Computed values

compound	symmetry	system	expt.	functional	remark	result
CsRb₃I₈	Cm, no. 8	-	-	vdW-DF3-opt2	-	E_f -1.3 eV/atom
CrC	Fm-3m	-	-	HSE06	-	net magnetic moment μ 1.0 μ_B/atom
BaPb2O3	Immm	-	-	PBEsol	without LO-TO splitting	highest optical phonon frequency at Γ 310 cm^-1
Pb₃As₄	P4̄3m, no. 215	-	-	mBEEF	-	V/N 31 Å³ per atom
TiAu4	I4/m	+0.8% biaxial strain in the (110) plane	-	PBEsol	-	E_strained − E_unstrained 1.421 meV per atom; half-trace of the in-plane stress tensor (compression negative) 1.636 GPa
Sn4SeS5	Pm	-	-	rVV10	-	E_f -0.5 eV/atom
PtZrSe₃Te	P3m1, no. 156	-	-	LDA	-	mean density of states in a window of roughly ±0.2 eV centred on EF 0.232 states/eV per atom
Sc₂Zr₃N₄	P3̄m1, no. 164	-	-	r2SCAN	-	V/N 13 Å³ per atom
CrB-type YCo	-	-	a = 4.106, b = 10.358, c = 3.906 Å (single-crystal and powder diffraction, on the paper's own axes)	r2SCAN	-	cell parameter a 4.613 angstrom; length of lattice vector b 7.986 angstrom; length of lattice vector c 4.520 angstrom; calculated density 5.897 g/cm³; avg. NN distance rNN 2.576 angstrom; average distance from Y to its 6 nearest neighbors 2.892 angstrom
cobalt distannide	Fm3̄m, no. 225	under biaxial strain of +1% in the (001) plane	-	MACE-MPA-0 (machine-learned potential)	-	lowest zone-center optical phonon frequency (negative if imaginary) 139.7 cm^-1
CdInAsS	R3m	-	-	HSE06	-	E_f -0.5 eV/atom
molybdenum	-	-	-	OFR2	-	mean density of states in a window of roughly ±0.4 eV centred on EF 0.654 states/eV per atom
magnesia	P4₂/mnm, no. 136	-	MgO (rock-salt, Fm-3m): band gap = 7.8 eV (approximate)	HSE06	-	theoretical band gap Eg 5.1 eV
Hf2ZrTi3Al6	C2/m	-	-	rMS-RPBEl	-	mean density of states in a window of roughly ±0.4 eV centred on EF 0.782 states/eV per atom; ΔE_mix vs. P4/mmm HfTiAl₂ and P4/mmm ZrTiAl₂ 0.346 meV per atom
SnPtGe	F4̄3m, no. 216	-	-	AM05	-	lowest zone-center optical phonon frequency (negative if imaginary) 133.7 cm^-1
cubic silicon nitride	-	under biaxial strain of +1% in the (111) plane	-	MACE-MPA-0 (machine-learned potential)	-	E_strained − E_unstrained 4.538 meV per atom; half-trace of the in-plane stress tensor (compression negative) 8.406 GPa
MgY₂HfO₆	R3̄, no. 148	at the lattice parameters of MgLa₂HfO₆	-	HSE06	-	theoretical band gap Eg 5.7 eV
HgZnTe₂	I4̄2d, no. 122	under an applied pressure of 1.5 GPa	-	HSE06	-	theoretical minimum direct band gap 1.077 eV
AgHg₂BSe₄	I4̄, no. 82	under biaxial strain of -1.6% in the (001) plane	-	HSE06	-	theoretical minimum direct band gap 0.711 eV; E_strained − E_unstrained 2.657 meV per atom; half-trace of the in-plane stress tensor (compression negative) -1.125 GPa
Cu₂NiIn	P4/mmm, no. 123	-	-	MACE-MPA-0 (machine-learned potential)	without LO-TO splitting	highest optical phonon frequency at Γ 203 cm^-1
AgIn₂NiBiSb	C2, no. 5	-	-	r2SCAN	-	mean density of states in a window of roughly ±0.4 eV centred on EF 0.449 states/eV per atom; highest Gamma-point phonon wavenumber of the calculated cell 151.1 cm^-1; ΔE_mix vs. F222 AgIn₂NiBi₂ and F222 AgIn₂NiSb₂ -3.437 meV per atom
Mg₃Hf₂	R3̄m, no. 166	-	-	r2SCAN	-	V/N 23 Å³ per atom
PtRuCuAl	P42/mmc	-	-	PBEsol	without LO-TO splitting	highest optical phonon frequency at Γ 375 cm^-1
Ca₂SbN₃	C2/c, no. 15	-	-	HSEsol	without LO-TO splitting	highest optical phonon frequency at Γ 693 cm^-1
TiPtNiZn	I4̄m2, no. 119	uniaxially strained by -2.25% along [100]	-	r2SCAN	-	lowest zone-center optical phonon frequency (negative if imaginary) 140.9 cm^-1
TiMo₂Se₆	P3m1, no. 156	-1.5% equibiaxial strain in (0001), other strain components zero	-	HSE06+D3(BJ)	-	mean density of states in a window of roughly ±0.2 eV centred on EF 0.090 states/eV per atom; E_strained − E_unstrained 6.836 meV per atom; half-trace of the in-plane stress tensor (compression negative) -3.911 GPa
AgAl₃	Pmmn, no. 59	-	-	rSCAN	-	mean density of states in a window of roughly ±0.2 eV centred on EF 0.269 states/eV per atom
Ga₃AlPAs₃	Pmm2, no. 25	under biaxial strain of +1% in the (001) plane	-	GFN1-xTB (tight binding)	-	V/N 23 Å³ per atom
MgY₃S	Pm3̄m, no. 221	-	-	MACE-MPA-0 (machine-learned potential)	-	lowest zone-center optical phonon frequency (negative if imaginary) 91.12 cm^-1
Zn₄SSeTe₂	Cm, no. 8	-	-	Stillinger-Weber (force field)	-	lowest zone-center optical phonon frequency (negative if imaginary) 78.94 cm^-1
Ba₃Ti₂O₇	Fmm2, no. 42	uniaxially strained by -0.75% along [010]	-	HSE06	-	theoretical minimum direct band gap 4.078 eV
Ag₂ZnSnTe₄	I4̄, no. 82	under biaxial strain of +2.25% in the (001) plane	-	PET-OMat-S (machine-learned potential)	-	V/N 34 Å³ per atom